{"formula": "chalcopyrite CdSnP2", "case": "r2SCAN+rVV10 optimized structure", "xc": "an optimally tuned hybrid with spin-orbit coupling", "computed Eg [eV]": 1.1, "experiment": "band gap = 1.17 eV"}